Relaxed structures from a DFT study of Al on La's site in La2O3 (Ia-3)

They can include metastable forms and reference structures, such as a clean host or a free molecule. Learned potentials proposed many of the starting structures, and made any amorphous part.

A periodic cell (AlLa31O48), relaxed in r2SCAN with forces of up to 0.10 eV/Å left:
80
Lattice="0 0 -11.3787 0 11.3787 0 11.3787 0 0" pbc="T T T"
La 0.014 5.682 -11.358
La 2.797 3.118 -11.297
O 10.29 10.239 -10.66
O 4.12 1.451 -10.215
O 7.256 4.232 -10.228
O 1.636 7.166 -10.197
O 1.525 10.339 -9.999
O 1.188 4.136 -9.877
O 6.897 7.298 -9.942
O 4.517 9.753 -9.912
O 7.143 1.095 -9.819
O 4.21 4.483 -9.807
O 9.953 6.998 -9.776
O 9.986 1.903 -9.738
La 5.723 2.824 -8.871
La 0.105 8.597 -8.924
La 8.995 0.09 -8.656
La 3.173 0.018 -8.554
La 8.234 5.691 -8.555
La 2.545 5.69 -8.501
La 11.375 2.869 -8.188
La 5.72 8.537 -8.213
O 1.467 1.131 -7.25
O 4.252 6.851 -7.258
O 10.278 9.832 -7.272
O 7.199 10.238 -7.339
O 4.517 1.59 -7.158
O 6.878 4.102 -7.162
O 9.931 4.567 -7.244
O 1.194 7.336 -7.156
O 7.304 7.143 -6.871
O 4.089 9.913 -6.869
O 9.802 1.433 -6.809
O 1.616 4.252 -6.803
La 8.563 8.891 -5.763
La 0.003 0.002 -5.67
La 2.841 2.488 -5.659
La 8.546 3.167 -5.666
La 0.008 5.712 -5.676
La 5.707 5.674 -5.693
La 2.873 8.211 -5.652
La 5.693 11.367 -5.718
O 7.223 1.461 -4.569
O 4.103 4.205 -4.522
O 9.798 7.175 -4.52
O 1.613 9.919 -4.423
O 6.84 9.736 -4.297
O 10.246 4.115 -4.205
O 4.533 7.228 -4.217
O 4.182 1.121 -4.068
O 1.172 1.559 -4.139
O 7.157 4.525 -4.091
O 1.459 6.858 -4.06
O 9.919 10.2 -4.147
La 5.673 2.811 -3.167
La 11.352 8.537 -3.15
La 8.178 0.006 -2.874
La 3.164 5.63 -2.83
La 8.876 5.687 -2.837
La 2.448 11.365 -2.761
La 11.297 2.794 -2.457
La 5.713 8.509 -2.546
O 9.648 1.408 -1.864
O 7.207 6.884 -1.557
O 4.195 10.165 -1.614
O 6.727 1.525 -1.471
O 1.476 4.441 -1.511
O 10.227 7.264 -1.454
O 4.482 4.046 -1.433
O 1.067 9.764 -1.309
O 4.14 7.102 -1.189
O 7.272 9.898 -1.162
O 9.808 4.293 -1.108
O 1.194 1.045 -0.757
La 8.598 8.271 -0.051
La 8.54 2.501 -0.041
La 5.716 5.661 -0.008
La 2.941 8.792 -0.019
Al 0.477 10.899 -0.004
La 5.694 11.357 -0.009

A periodic cell (AlLa31O48, charge +2), relaxed in r2SCAN with forces of up to 0.34 eV/Å left:
80
Lattice="0 0 -11.3787 0 11.3787 0 11.3787 0 0" pbc="T T T"
La 5.731 -0.001 -11.357
La 8.489 8.191 -11.369
La 8.575 2.477 -11.34
La 2.837 3.182 -11.332
O 0.625 10.334 -11.259
O 4.137 1.461 -10.201
O 7.309 4.191 -10.225
O 1.567 7.276 -10.205
O 10.596 1.355 -10.12
O 1.177 4.161 -9.913
O 6.798 7.236 -9.913
O 9.439 9.657 -9.887
O 4.404 9.801 -9.88
O 7.22 1.177 -9.787
O 4.226 4.527 -9.785
O 9.951 6.774 -9.77
La 5.725 2.863 -8.869
La 11.235 8.498 -8.928
La 2.515 5.739 -8.528
La 8.203 5.675 -8.521
La 8.884 11.331 -8.5
La 3.302 0.092 -8.434
La 0.068 2.819 -8.222
La 5.711 8.53 -8.182
O 1.511 1.099 -7.288
O 9.937 4.486 -7.307
O 4.221 6.883 -7.251
O 4.549 1.55 -7.153
O 6.858 4.096 -7.152
O 1.126 7.3 -7.171
O 7.165 10.235 -7.225
O 10.323 9.799 -7.102
O 9.888 1.472 -6.864
O 1.604 4.206 -6.87
O 7.287 7.162 -6.844
O 4.107 9.945 -6.816
La 2.871 2.537 -5.66
La 8.556 3.15 -5.709
La 5.701 5.694 -5.683
La 11.375 5.691 -5.723
La 2.832 8.22 -5.661
La 8.564 8.868 -5.687
La 0.03 11.376 -5.659
La 5.729 11.36 -5.621
O 7.327 1.436 -4.479
O 4.127 4.214 -4.526
O 9.817 7.169 -4.502
O 1.632 9.935 -4.332
O 1.209 1.621 -4.181
O 10.211 4.108 -4.241
O 4.509 7.272 -4.224
O 6.898 9.79 -4.191
O 7.166 4.517 -4.118
O 1.448 6.847 -4.103
O 9.947 10.208 -4.094
O 4.236 1.175 -4.042
La 11.331 8.491 -3.165
La 5.739 2.854 -3.144
La 3.171 5.66 -2.865
La 2.523 0.093 -2.786
La 8.845 5.685 -2.847
La 8.266 11.337 -2.8
La 11.362 2.904 -2.55
La 5.688 8.534 -2.536
O 1.459 4.495 -1.601
O 7.11 6.831 -1.621
O 4.198 10.228 -1.552
O 4.506 4.07 -1.452
O 10.225 7.262 -1.455
O 10.087 1.011 -1.437
O 6.946 1.586 -1.419
O 1.066 9.884 -1.263
O 9.793 4.185 -1.165
O 4.071 7.153 -1.151
O 7.247 9.909 -1.156
O 1.378 1.451 -0.961
Al 11.339 0.655 -0.204
La 0.006 5.691 -0.019
La 5.701 5.656 -0.006
La 2.929 8.807 -0.033

A periodic cell (AlLa31O48, charge +4), relaxed in r2SCAN with forces of up to 0.45 eV/Å left:
80
Lattice="0 0 -11.3787 0 11.3787 0 11.3787 0 0" pbc="T T T"
La 5.702 0.015 -11.354
La 8.455 2.58 -11.368
La 5.706 5.619 -11.365
La 3.102 8.652 -11.355
La 2.812 3.147 -11.309
O 0.752 9.921 -11.19
O 10.727 10.351 -11.12
O 4.13 1.458 -10.179
O 7.284 4.244 -10.165
O 10.358 1.497 -10.087
O 1.653 7.181 -10.135
O 1.157 4.132 -9.894
O 6.833 7.301 -9.93
O 7.206 1.173 -9.771
O 4.22 4.496 -9.783
O 4.42 9.805 -9.845
O 9.94 7.02 -9.74
La 5.711 2.864 -8.822
La 0.078 8.409 -8.819
La 8.867 0.072 -8.461
La 2.563 5.648 -8.48
La 8.199 5.724 -8.489
La 3.289 0.103 -8.417
La 0.032 2.853 -8.215
La 5.681 8.528 -8.156
O 1.451 1.082 -7.292
O 9.924 4.509 -7.306
O 10.253 9.823 -7.323
O 7.184 10.273 -7.276
O 4.21 6.876 -7.22
O 1.131 7.3 -7.151
O 4.517 1.556 -7.124
O 6.85 4.131 -7.136
O 9.77 1.44 -6.895
O 1.574 4.172 -6.838
O 7.265 7.18 -6.831
O 4.094 9.939 -6.799
La 8.5 3.164 -5.689
La 5.685 5.689 -5.659
La 11.367 5.657 -5.696
La 8.545 8.88 -5.716
La 2.835 2.501 -5.625
La 2.857 8.214 -5.608
La 0.026 11.367 -5.648
La 5.702 11.36 -5.609
O 7.29 1.438 -4.48
O 4.086 4.199 -4.513
O 9.801 7.165 -4.53
O 1.596 9.928 -4.323
O 10.19 4.098 -4.232
O 4.513 7.268 -4.188
O 6.898 9.783 -4.198
O 1.155 1.564 -4.146
O 7.14 4.515 -4.085
O 1.436 6.83 -4.093
O 9.931 10.21 -4.142
O 4.175 1.122 -4.006
La 11.302 8.457 -3.192
La 5.688 2.83 -3.142
La 8.841 5.679 -2.861
La 3.162 5.637 -2.846
La 8.244 11.364 -2.813
La 2.481 0.035 -2.741
La 11.328 2.916 -2.537
La 5.714 8.53 -2.546
O 1.443 4.477 -1.558
O 9.936 1.182 -1.464
O 7.188 6.877 -1.541
O 10.2 7.245 -1.45
O 4.198 10.164 -1.532
O 6.861 1.573 -1.425
O 4.488 4.048 -1.428
O 4.17 7.092 -1.166
O 1.117 9.604 -1.205
O 9.789 4.249 -1.141
O 7.313 9.927 -1.089
O 1.232 1.312 -0.822
Al 11.063 0.767 -0.162
La 8.483 8.148 -0.083
La 0.017 5.68 -0.003

A periodic cell (AlLa31O48, charge -2), relaxed in r2SCAN:
80
Lattice="0 0 -11.3787 0 11.3787 0 11.3787 0 0" pbc="T T T"
La 5.748 11.36 -11.354
La 2.787 3.142 -11.237
Al 0.781 0.784 -10.595
O 4.288 1.498 -10.246
O 7.318 4.202 -10.242
O 1.582 7.263 -10.194
O 10.467 1.358 -10.11
O 9.462 9.678 -9.954
O 1.269 10.469 -10.018
O 1.132 4.289 -9.881
O 6.798 7.241 -9.928
O 4.494 9.841 -9.884
O 7.263 1.184 -9.798
O 4.219 4.52 -9.76
O 9.941 6.818 -9.805
La 5.755 2.846 -8.881
La 11.321 8.633 -8.946
La 3.139 0.143 -8.592
La 8.224 5.686 -8.554
La 8.902 11.36 -8.551
La 2.498 5.755 -8.532
La 0.141 2.789 -8.237
La 5.676 8.563 -8.215
O 9.91 4.54 -7.29
O 4.23 6.871 -7.262
O 7.143 10.242 -7.275
O 4.52 1.62 -7.161
O 1.136 7.316 -7.177
O 1.496 1.133 -7.091
O 6.872 4.117 -7.149
O 10.268 9.812 -7.106
O 9.84 1.495 -6.882
O 1.619 4.218 -6.858
O 7.265 7.159 -6.866
O 4.086 9.909 -6.84
La 8.563 3.164 -5.702
La 5.693 5.694 -5.686
La 11.363 5.683 -5.737
La 2.824 8.223 -5.693
La 8.528 8.864 -5.711
La 5.64 11.363 -5.698
La 11.361 0.025 -5.63
La 2.847 2.497 -5.623
O 7.242 1.451 -4.581
O 9.748 7.112 -4.573
O 1.576 9.941 -4.56
O 4.115 4.23 -4.508
O 6.805 9.748 -4.269
O 10.241 4.105 -4.234
O 4.512 7.263 -4.221
O 4.203 1.137 -4.061
O 1.186 1.58 -4.115
O 7.157 4.514 -4.117
O 1.449 6.8 -4.137
O 9.88 10.191 -4.106
La 5.687 2.826 -3.155
La 11.371 8.503 -3.196
La 8.863 5.67 -2.851
La 8.182 11.371 -2.878
La 3.163 5.677 -2.816
La 2.433 11.321 -2.745
La 11.359 2.828 -2.478
La 5.669 8.527 -2.517
O 9.678 1.424 -1.918
O 1.423 9.463 -1.699
O 7.111 6.806 -1.63
O 4.273 10.266 -1.568
O 4.537 4.089 -1.471
O 1.494 4.496 -1.538
O 10.19 7.275 -1.499
O 6.818 1.573 -1.439
O 7.275 9.879 -1.189
O 9.809 4.273 -1.111
O 4.103 7.144 -1.137
O 1.358 1.269 -0.91
La 8.633 2.432 -0.059
La 5.683 5.641 -0.017
La 0.025 5.749 -0.018
La 8.501 8.182 -0.007
La 2.827 8.901 -0.019

A periodic cell (AlLa31O48, charge -1, atomic moments summing to 0.4 μB), relaxed in r2SCAN with forces of up to 0.20 eV/Å left:
80
Lattice="0 0 -11.3787 0 11.3787 0 11.3787 0 0" pbc="T T T"
La 5.739 11.364 -11.364
La 2.817 3.158 -11.273
Al 0.674 0.675 -10.703
O 4.237 1.488 -10.227
O 7.308 4.204 -10.243
O 1.579 7.257 -10.195
O 10.518 1.373 -10.099
O 9.505 9.702 -9.972
O 1.279 10.519 -10.006
O 1.153 4.238 -9.89
O 6.811 7.242 -9.927
O 4.49 9.843 -9.883
O 7.257 1.183 -9.799
O 4.215 4.515 -9.776
O 9.948 6.821 -9.787
La 5.753 2.849 -8.876
La 11.321 8.616 -8.933
La 3.157 0.107 -8.563
La 8.221 5.682 -8.554
La 2.505 5.755 -8.529
La 8.889 11.346 -8.539
La 0.107 2.816 -8.221
La 5.686 8.555 -8.218
O 9.929 4.51 -7.3
O 4.231 6.872 -7.266
O 7.148 10.238 -7.276
O 4.514 1.603 -7.164
O 6.873 4.112 -7.151
O 1.134 7.305 -7.176
O 1.487 1.152 -7.141
O 10.264 9.807 -7.111
O 9.841 1.496 -6.886
O 1.603 4.216 -6.864
O 7.27 7.154 -6.867
O 4.077 9.928 -6.869
La 8.553 3.162 -5.693
La 5.694 5.693 -5.685
La 11.365 5.689 -5.721
La 2.823 8.217 -5.698
La 8.531 8.864 -5.702
La 5.656 11.366 -5.691
La 11.363 0.014 -5.641
La 2.849 2.504 -5.626
O 7.245 1.451 -4.568
O 9.754 7.118 -4.567
O 1.593 9.947 -4.557
O 4.11 4.23 -4.507
O 6.812 9.755 -4.262
O 10.236 4.103 -4.23
O 4.512 7.269 -4.226
O 4.203 1.135 -4.073
O 1.184 1.577 -4.122
O 7.153 4.512 -4.11
O 1.45 6.812 -4.135
O 9.89 10.203 -4.108
La 5.681 2.824 -3.16
La 11.373 8.512 -3.186
La 8.193 11.373 -2.866
La 3.159 5.688 -2.824
La 8.863 5.679 -2.849
La 2.447 11.32 -2.761
La 11.346 2.84 -2.489
La 5.679 8.531 -2.515
O 9.701 1.407 -1.874
O 1.405 9.505 -1.678
O 7.117 6.812 -1.622
O 4.269 10.264 -1.572
O 4.508 4.079 -1.453
O 1.495 4.492 -1.537
O 10.2 7.271 -1.489
O 6.82 1.591 -1.433
O 7.272 9.89 -1.176
O 9.803 4.268 -1.114
O 4.102 7.149 -1.141
O 1.372 1.28 -0.859
La 8.614 2.445 -0.059
La 0.015 5.738 -0.017
La 5.687 5.655 -0.014
La 8.512 8.193 -0.004
La 2.839 8.891 -0.033

A periodic cell (AlLa31O48, charge +1, atomic moments summing to 0.9 μB), relaxed in r2SCAN with forces of up to 0.21 eV/Å left:
80
Lattice="0 0 -11.3787 0 11.3787 0 11.3787 0 0" pbc="T T T"
La 5.723 -0.001 -11.371
La 8.601 2.451 -11.326
La 2.835 3.178 -11.342
O 0.9 10.536 -10.6
O 4.143 1.472 -10.207
O 7.309 4.194 -10.224
O 1.553 7.256 -10.224
O 10.552 1.434 -10.07
O 1.176 4.162 -9.913
O 6.8 7.235 -9.926
O 9.413 9.685 -9.94
O 4.443 9.828 -9.892
O 7.203 1.179 -9.785
O 4.218 4.53 -9.79
O 9.943 6.804 -9.796
La 11.257 8.583 -8.989
La 5.717 2.869 -8.873
La 3.23 0.076 -8.505
La 8.205 5.683 -8.532
La 2.498 5.752 -8.536
La 8.87 11.345 -8.512
La 0.053 2.831 -8.219
La 5.703 8.538 -8.202
O 1.497 1.127 -7.277
O 9.929 4.502 -7.302
O 4.221 6.885 -7.27
O 4.521 1.539 -7.178
O 6.856 4.101 -7.157
O 1.13 7.31 -7.185
O 7.158 10.237 -7.232
O 10.294 9.812 -7.134
O 9.867 1.479 -6.863
O 1.602 4.219 -6.864
O 7.279 7.164 -6.855
O 4.097 9.948 -6.858
La 2.867 2.523 -5.662
La 8.553 3.159 -5.707
La 5.696 5.696 -5.694
La 11.373 5.699 -5.723
La 2.819 8.222 -5.69
La 8.559 8.863 -5.696
La 0.022 11.375 -5.67
La 5.71 11.363 -5.633
O 7.326 1.432 -4.485
O 4.128 4.212 -4.525
O 9.791 7.146 -4.522
O 1.622 9.945 -4.439
O 1.195 1.608 -4.172
O 10.221 4.085 -4.225
O 4.509 7.271 -4.238
O 6.897 9.793 -4.196
O 4.229 1.167 -4.061
O 7.157 4.506 -4.122
O 1.451 6.844 -4.117
O 9.933 10.214 -4.112
La 5.731 2.833 -3.151
La 11.351 8.514 -3.166
La 3.166 5.673 -2.861
La 8.85 5.667 -2.854
La 2.482 0.04 -2.777
La 8.279 11.329 -2.787
La 11.359 2.833 -2.499
La 5.674 8.53 -2.535
O 1.45 4.47 -1.611
O 7.101 6.817 -1.627
O 4.221 10.246 -1.569
O 4.508 4.068 -1.46
O 10.215 7.232 -1.478
O 1.177 9.765 -1.469
O 6.968 1.58 -1.43
O 10.127 0.907 -1.338
O 9.793 4.16 -1.166
O 4.063 7.161 -1.165
O 7.241 9.901 -1.172
O 1.401 1.437 -0.93
Al 0.049 0.566 -0.053
La 0.004 5.694 -0.018
La 5.681 5.658 -0.011
La 8.489 8.178 -0.014
La 2.858 8.872 -0.04

A periodic cell (AlLa31O48, charge +3, atomic moments summing to 0.9 μB), relaxed in r2SCAN with forces of up to 0.29 eV/Å left:
80
Lattice="0 0 -11.3787 0 11.3787 0 11.3787 0 0" pbc="T T T"
La 5.724 0.003 -11.359
La 8.539 2.51 -11.356
La 2.842 3.182 -11.329
O 0.507 10.347 -11.263
O 4.144 1.464 -10.196
O 7.305 4.21 -10.219
O 1.584 7.271 -10.185
O 10.547 1.403 -10.118
O 9.694 9.823 -10.088
O 1.181 4.166 -9.909
O 6.839 7.274 -9.927
O 4.395 9.794 -9.883
O 7.227 1.175 -9.787
O 4.235 4.524 -9.785
O 9.947 6.846 -9.754
La 5.731 2.867 -8.856
La 11.314 8.454 -8.876
La 2.544 5.716 -8.513
La 8.209 5.684 -8.514
La 8.898 11.376 -8.499
La 3.306 0.1 -8.427
La 0.068 2.833 -8.225
La 5.699 8.531 -8.186
O 1.499 1.095 -7.29
O 9.943 4.493 -7.307
O 7.183 10.238 -7.265
O 4.228 6.881 -7.242
O 1.141 7.293 -7.16
O 10.284 9.797 -7.159
O 4.544 1.56 -7.148
O 6.861 4.106 -7.146
O 9.855 1.457 -6.897
O 1.607 4.197 -6.869
O 7.283 7.166 -6.849
O 4.113 9.944 -6.814
La 2.865 2.532 -5.653
La 8.543 3.154 -5.711
La 0.009 5.674 -5.715
La 5.701 5.695 -5.674
La 2.845 8.216 -5.65
La 8.549 8.869 -5.692
La 0.029 11.373 -5.664
La 5.73 11.365 -5.635
O 7.319 1.438 -4.486
O 4.123 4.208 -4.524
O 9.826 7.172 -4.508
O 1.62 9.934 -4.323
O 1.191 1.608 -4.181
O 10.208 4.106 -4.245
O 4.511 7.271 -4.211
O 6.889 9.795 -4.2
O 7.164 4.51 -4.111
O 1.449 6.848 -4.097
O 9.942 10.211 -4.115
O 4.216 1.15 -4.038
La 11.319 8.482 -3.187
La 5.724 2.845 -3.149
La 3.174 5.651 -2.863
La 8.843 5.679 -2.861
La 2.515 0.094 -2.791
La 8.258 11.344 -2.812
La 11.359 2.923 -2.558
La 5.694 8.536 -2.539
O 1.457 4.498 -1.588
O 7.136 6.845 -1.607
O 4.165 10.211 -1.549
O 10.055 1.055 -1.45
O 6.922 1.582 -1.423
O 4.514 4.076 -1.447
O 10.219 7.271 -1.448
O 9.793 4.209 -1.165
O 0.979 9.868 -1.166
O 4.093 7.148 -1.143
O 7.25 9.908 -1.15
O 1.355 1.43 -0.929
Al 11.273 0.725 -0.203
La 0.008 5.687 -0.011
La 5.707 5.657 -0.003
La 8.499 8.179 -0.029
La 2.968 8.768 -0.025

A periodic cell (AlLa31O48), relaxed in r2SCAN with forces of up to 0.19 eV/Å left:
80
Lattice="0 0 -11.3787 0 11.3787 0 11.3787 0 0" pbc="T T T"
La 8.501 2.511 -11.377
La 5.669 5.686 -11.351
La 11.366 5.706 -11.377
La 8.52 8.221 -11.351
La 2.888 8.877 -11.353
La 0.059 0.045 -11.331
La 2.817 3.131 -11.324
La 5.625 11.34 -11.313
O 4.849 9.44 -10.252
O 7.251 4.217 -10.229
O 1.599 7.173 -10.206
O 9.871 9.941 -10.206
O 10.213 1.601 -9.9
O 1.152 4.109 -9.925
O 6.894 7.227 -9.879
O 7.128 1.139 -9.788
O 4.196 4.459 -9.767
O 9.954 6.89 -9.785
O 3.811 1.098 -9.703
O 1.712 10.358 -9.584
La 0.061 8.568 -8.857
La 5.639 2.772 -8.798
La 8.871 -0.001 -8.53
La 2.514 5.689 -8.536
La 8.211 5.691 -8.53
Al 2.853 11.375 -8.532
La 5.643 8.602 -8.271
La 0.062 2.804 -8.212
O 1.71 1.014 -7.471
O 3.812 10.281 -7.353
O 9.956 4.482 -7.29
O 4.196 6.919 -7.302
O 7.125 10.241 -7.281
O 6.896 4.151 -7.191
O 10.218 9.777 -7.17
O 1.156 7.27 -7.142
O 9.872 1.44 -6.862
O 1.599 4.206 -6.866
O 4.854 1.938 -6.813
O 7.247 7.167 -6.842
La 5.624 0.036 -5.753
La 2.889 2.504 -5.715
La 8.519 3.158 -5.718
La 5.674 5.687 -5.723
La 11.359 5.674 -5.695
La 2.821 8.256 -5.746
La 8.503 8.871 -5.696
La 0.06 11.335 -5.741
O 7.258 1.435 -4.547
O 4.07 4.238 -4.5
O 9.787 7.155 -4.523
O 1.604 9.901 -4.529
O 1.134 1.567 -4.276
O 4.501 7.322 -4.276
O 10.193 4.1 -4.229
O 1.478 6.881 -4.157
O 6.834 9.8 -4.227
O 4.198 1.127 -4.082
O 7.133 4.526 -4.133
O 9.947 10.232 -4.138
La 5.672 2.831 -3.189
La 11.366 8.538 -3.166
La 3.158 5.691 -2.845
La 8.833 5.69 -2.846
La 2.497 11.376 -2.842
La 8.192 11.376 -2.847
La 11.36 2.837 -2.528
La 5.67 8.549 -2.506
O 7.133 6.856 -1.558
O 4.201 10.255 -1.604
O 9.948 1.14 -1.55
O 6.83 1.576 -1.464
O 1.477 4.49 -1.538
O 10.193 7.28 -1.461
O 4.5 4.054 -1.418
O 1.129 9.811 -1.413
O 1.604 1.48 -1.159
O 9.789 4.225 -1.17
O 4.069 7.145 -1.191
O 7.254 9.944 -1.14

A periodic cell (AlLa31O48, charge +2), relaxed in r2SCAN with forces of up to 0.43 eV/Å left:
80
Lattice="0 0 -11.3787 0 11.3787 0 11.3787 0 0" pbc="T T T"
La 8.519 2.539 -11.359
La 11.358 5.697 -11.373
La 8.541 8.218 -11.352
La 2.779 8.873 -11.377
La 5.661 0.055 -11.332
La 2.79 3.146 -11.336
La 5.674 5.665 -11.347
O 7.268 4.233 -10.198
O 1.567 7.205 -10.191
O 9.839 9.933 -10.198
O 3.687 1.284 -9.949
O 10.198 1.599 -9.908
O 1.143 4.135 -9.91
O 6.826 7.308 -9.879
O 7.098 1.155 -9.765
O 4.206 4.489 -9.76
O 9.934 6.902 -9.76
O 1.58 10.484 -9.792
O 4.429 9.795 -9.661
Al 2.714 0.187 -8.897
La 5.655 2.822 -8.773
La 0.019 8.57 -8.848
La 2.514 5.692 -8.534
La 8.246 5.652 -8.521
La 8.866 11.375 -8.526
O 3.959 10.301 -8.294
La 0.069 2.801 -8.231
La 5.806 8.441 -8.149
O 1.784 0.969 -7.571
O 9.957 4.463 -7.299
O 6.904 4.129 -7.165
O 4.228 6.922 -7.233
O 10.224 9.781 -7.151
O 7.145 10.187 -7.222
O 1.145 7.248 -7.136
O 9.901 1.422 -6.859
O 4.848 1.825 -6.856
O 1.621 4.174 -6.872
O 7.294 7.124 -6.815
La 5.793 0.095 -5.655
La 2.927 2.477 -5.724
La 8.559 3.139 -5.707
La 5.692 5.636 -5.664
La 11.365 5.633 -5.704
La 0.068 11.316 -5.72
La 2.77 8.08 -5.628
La 8.562 8.853 -5.65
O 1.684 9.887 -4.57
O 7.302 1.408 -4.516
O 4.087 4.198 -4.485
O 9.819 7.135 -4.512
O 1.181 1.54 -4.296
O 10.196 4.09 -4.244
O 4.515 7.274 -4.208
O 6.864 9.787 -4.179
O 4.253 1.081 -4.069
O 7.143 4.487 -4.104
O 1.496 6.833 -4.146
O 9.974 10.226 -4.104
La 5.672 2.831 -3.153
La 11.377 8.511 -3.165
La 2.52 -0.001 -2.841
La 3.178 5.659 -2.798
La 8.84 5.684 -2.837
La 8.205 11.353 -2.791
La 11.374 2.843 -2.545
La 5.665 8.54 -2.463
O 9.893 1.184 -1.588
O 1.447 4.525 -1.564
O 7.135 6.865 -1.553
O 10.202 7.293 -1.462
O 6.787 1.553 -1.406
O 4.515 4.064 -1.42
O 1.145 9.769 -1.442
O 4.205 10.222 -1.443
O 1.573 1.475 -1.208
O 9.786 4.232 -1.163
O 4.078 7.162 -1.11
O 7.207 9.954 -1.046
La 11.361 0.05 -0.026

A periodic cell (AlLa31O48, charge +4), relaxed in r2SCAN with forces of up to 0.61 eV/Å left:
80
Lattice="0 0 -11.3787 0 11.3787 0 11.3787 0 0" pbc="T T T"
La 8.49 2.55 -11.374
La 2.781 3.175 -11.367
O 7.236 4.234 -10.205
O 1.511 7.241 -10.206
O 9.958 9.922 -10.207
O 10.191 1.603 -9.955
O 1.149 4.138 -9.932
O 6.756 7.362 -9.92
O 4.258 9.745 -9.918
O 7.092 1.148 -9.818
O 4.209 4.468 -9.79
O 9.852 6.856 -9.756
O 3.866 1.225 -9.713
O 3.059 10.391 -9.536
La 5.684 2.846 -8.82
La 11.265 8.405 -8.806
La 8.878 0 -8.545
La 2.508 5.692 -8.539
La 8.17 5.667 -8.532
La 0.051 2.801 -8.247
La 5.698 8.53 -8.152
Al 3.371 0.365 -8.08
O 1.738 0.902 -7.511
O 9.903 4.484 -7.317
O 4.201 6.924 -7.279
O 7.141 10.214 -7.274
O 4.452 1.531 -7.155
O 6.792 4.047 -7.157
O 1.135 7.247 -7.156
O 10.196 9.765 -7.179
O 3.966 10.248 -7.1
O 9.883 1.437 -6.89
O 1.587 4.181 -6.887
O 7.212 7.161 -6.873
La 0.059 11.318 -5.756
La 5.716 0.006 -5.672
La 2.837 2.529 -5.669
La 8.556 3.147 -5.706
La 5.65 5.707 -5.672
La 11.367 5.66 -5.707
La 2.791 8.234 -5.706
La 8.528 8.864 -5.684
O 7.271 1.443 -4.547
O 4.092 4.213 -4.539
O 9.778 7.144 -4.546
O 1.598 9.908 -4.503
O 1.149 1.577 -4.29
O 4.49 7.304 -4.262
O 10.195 4.106 -4.247
O 6.837 9.799 -4.216
O 4.236 1.165 -4.109
O 7.133 4.526 -4.144
O 1.455 6.862 -4.138
O 9.922 10.225 -4.142
La 5.672 2.862 -3.174
La 11.339 8.522 -3.194
La 2.523 0.016 -2.87
La 3.129 5.653 -2.883
La 8.825 5.698 -2.864
La 8.201 11.359 -2.865
La 11.359 2.875 -2.57
La 5.683 8.516 -2.541
O 9.907 1.158 -1.585
O 1.439 4.518 -1.559
O 7.13 6.868 -1.57
O 10.188 7.277 -1.457
O 4.2 10.187 -1.546
O 6.773 1.548 -1.44
O 4.493 4.066 -1.438
O 1.111 9.81 -1.423
O 1.582 1.47 -1.18
O 9.761 4.218 -1.187
O 4.064 7.119 -1.213
O 7.214 9.963 -1.092
La 2.762 8.705 -0.215
La 5.678 0.043 -0.052
La 11.293 0.11 -0.106
La 5.668 5.673 -0.005
La 11.313 5.663 -0.011
La 8.511 8.222 -0.009

A periodic cell (AlLa31O48, charge -2), relaxed in r2SCAN:
80
Lattice="0 0 -11.3787 0 11.3787 0 11.3787 0 0" pbc="T T T"
La 0.024 0.134 -11.374
La 2.693 3.103 -11.293
La 5.631 5.689 -11.328
La 8.498 8.233 -11.334
La 2.894 8.912 -11.345
La 5.618 11.329 -11.299
O 7.212 4.217 -10.223
O 1.587 7.234 -10.232
O 4.832 9.456 -10.161
O 9.847 9.955 -10.199
O 3.85 1.221 -9.934
O 10.035 1.661 -9.932
O 1.063 4.268 -9.936
O 6.906 7.198 -9.882
O 7.074 1.145 -9.789
O 4.147 4.456 -9.771
O 9.948 6.912 -9.783
O 1.665 10.367 -9.686
Al 2.227 0.669 -9.206
La 0.058 8.602 -8.875
La 5.622 2.786 -8.812
La 8.847 0.023 -8.557
La 2.48 5.71 -8.548
La 8.21 5.682 -8.538
La 0.044 2.812 -8.318
La 5.663 8.562 -8.167
O 1.691 1.02 -7.475
O 9.929 4.541 -7.274
O 4.21 6.788 -7.292
O 7.198 10.235 -7.286
O 6.904 4.122 -7.185
O 1.134 7.274 -7.163
O 10.236 9.796 -7.183
O 9.867 1.445 -6.877
O 4.841 1.87 -6.871
O 1.604 4.197 -6.888
O 7.282 7.142 -6.825
O 4.359 9.687 -6.518
La 2.909 2.477 -5.761
La 0.076 11.339 -5.769
La 8.546 3.151 -5.721
La 5.676 5.646 -5.712
La -0.001 5.673 -5.712
La 2.877 8.176 -5.668
La 8.546 8.874 -5.699
La 5.69 11.372 -5.706
O 7.345 1.457 -4.474
O 4.075 4.2 -4.516
O 9.801 7.165 -4.537
O 1.58 9.884 -4.537
O 1.135 1.58 -4.338
O 10.188 4.129 -4.251
O 4.552 7.2 -4.19
O 6.922 9.763 -4.178
O 4.219 1.14 -4.079
O 7.143 4.519 -4.122
O 1.443 6.821 -4.061
O 9.964 10.249 -4.149
La 5.674 2.813 -3.173
La 0.002 8.557 -3.163
La 8.825 5.72 -2.861
La 2.505 11.376 -2.885
La 3.171 5.644 -2.816
La 8.215 11.368 -2.82
La 11.361 2.867 -2.576
La 5.676 8.535 -2.502
O 9.909 1.237 -1.608
O 1.423 4.518 -1.564
O 7.117 6.848 -1.556
O 4.212 10.243 -1.614
O 6.8 1.546 -1.453
O 10.154 7.331 -1.475
O 4.537 4.066 -1.434
O 1.161 9.821 -1.443
O 1.583 1.505 -1.33
O 9.757 4.279 -1.194
O 4.064 7.141 -1.164
O 7.256 9.926 -1.122
La 8.454 2.552 -0.027
La 11.357 5.764 -0.035
